{"formula": "BaSrZr2O6", "sg": "Amm2, no. 38", "case": "+1.5% biaxial strain in the (001) plane", "xc": "DFT (r2SCAN)", "computed Eg^dir [eV]": 3.947}
{"formula": "In3Ag5O4", "sg": "Cm", "xc": "HSE06+D3(BJ)-ATM", "computed Eg^dir [eV]": 0.341}
{"formula": "Ge2NF", "sg": "Aem2, no. 39", "xc": "PBE0@PBE", "computed Eg^dir [eV]": 2.286}
{"formula": "Mg2WGeO6", "sg": "R3, no. 146", "xc": "DFT-PBE", "computed Eg^dir [eV]": 2.055}
{"formula": "WS2", "sg": "P63/mmc, no. 194", "case": "on the lattice of WSe2", "xc": "HSE06@PBE", "computed Eg^dir [eV]": 1.817, "expt.": "WS2 (P63/mmc): smallest direct gap 1.97 eV (roughly, as the A exciton's energy, at an unstated temperature, by spectroscopic ellipsometry, on exfoliated multilayer flakes)"}
{"formula": "cubic perovskite LaAlO3", "xc": "GW (G0W0 from PBEsol)", "computed Eg^dir [eV]": 5.036, "expt.": "LaAlO3 (rhombohedral perovskite, R-3c): band gap 5.5 eV (single crystal, 300 K, VUV optical absorption)"}
{"formula": "ordered AlP0.5As0.5", "sg": "P3m1, no. 156", "case": "-3% uniaxial strain along [0001], other dimensions held", "xc": "DFT-PBEsol", "computed Eg^dir [eV]": 1.716}
{"formula": "InGaAlSb3", "sg": "Imm2", "case": "+1% uniaxial strain along [001]", "xc": "HSE06@PBE", "computed Eg^dir [eV]": 0.862}
{"formula": "cubic BaTiO3", "sg": "Pm-3m", "case": "+2% uniaxial strain along [111]", "xc": "DFT (r2SCAN)", "computed Eg^dir [eV]": 2.134, "expt.": "unstrained BaTiO3 (Pm-3m): band gap 3.41 eV (thermal gap from high-temperature equilibrium conductivity (above 600 C), conductivity minimum vs PO2)"}
{"formula": "Hg3Zn3TeS2Se3", "sg": "P31m, no. 157", "xc": "HSE06@PBE", "computed Eg^dir [eV]": 0.875}
{"formula": "Sc3InAlN5", "sg": "R3m", "xc": "DFT-PBEsol", "computed Eg^dir [eV]": 1.249}
{"formula": "YGaO3", "sg": "R32, no. 155", "xc": "AM05", "computed Eg^dir [eV]": 3.429}
{"formula": "ordered K0.5Li0.5Se", "sg": "P63/mmc, no. 194", "case": "on the lattice of KLiS2", "xc": "DFT-PBE", "remark": "doubtful: the gap is so narrow that the bands may be crossed or inverted", "computed Eg^dir [eV]": 0.030}
{"formula": "MgZn3S2Se2", "sg": "P3m1, no. 156", "xc": "HSE06@PBE", "computed Eg^dir [eV]": 2.441}
{"formula": "K2AgBr3", "sg": "P-3m1, no. 164", "xc": "PBE0", "computed Eg^dir [eV]": 4.142}
{"formula": "ordered AlAs0.5Sb0.5", "sg": "R3m, no. 160", "case": "+4.5% shear strain between [1-100] and [0001]", "xc": "PW91", "computed Eg^dir [eV]": 0.494}